Calculated properties

With DFT-r2SCAN, we obtain for the (10-1) facet of Hg2InGa2AlS8 in C2, monoclinic a semilocal ionisation energy of 7.14 eV and a semilocal electron affinity of 5.11 eV.
Calculations on Cr2TiO8 in P-3m1, trigonal with DFT-HSE06 yield a computed least direct gap of 2.78 eV.
With r2SCAN+rVV10, we obtain for Tl11Sr12AuBr24Cl12 in Imm2 a shear modulus of 9 GPa and a Young's modulus of 23 GPa.
Calculations on SrPd9Hg2 in I4/mmm, tetragonal with DFT-r2SCAN yield an energy of formation of -0.22 eV/atom.
With r2SCAN+rVV10, we obtain for Rh5Zn2In5 in Pmn21, orthorhombic a volume of 16.1 Å³/atom.
With r2SCAN+rVV10, we obtain for AcSb in Fm-3m a volume of 38.8 Å³/atom.
With r2SCAN+rVV10, we obtain for the (211) facet of VTc2As in Fm-3m, cubic a surface energy of 2.39 J/m2.
With DFT-r2SCAN, we obtain for Zr24IrO47 in P1, triclinic an energy of formation of -3.61 eV/atom.
In experiments on Co3B (Pnma), the volume is 9.54 Å³/atom (diffraction). Calculations on Co3B (tricobalt boride) in I4/mcm, tetragonal with DFT-r2SCAN yield a volume of 9.4 Å³/atom.
With DFT-r2SCAN, we obtain for LiFe6Ge6 in Immm, orthorhombic an energy of formation of -0.10 eV/atom.
Calculations on NaAgBeSiS4 in I-4, tetragonal with DFT-r2SCAN yield a volume of 19.6 Å³/atom.
Calculations on BeCN2 in I4122, tetragonal with DFT-r2SCAN yield a volume of 14.2 Å³/atom.